Calculated properties

InNbO₄ (#30); DFT (PBEsol) (remark: without LO-TO splitting); highest optical phonon frequency at Γ 819 cm-1 [measured: InNbO4 (P2/c): highest zone-centre phonon = 817 cm⁻¹ (powder, Raman spectroscopy)]
PH₂F₃ (#63), pressurized to 1.5 GPa; PBEsol+D3 (remark: without LO-TO splitting); highest optical phonon frequency at Γ 2567 cm-1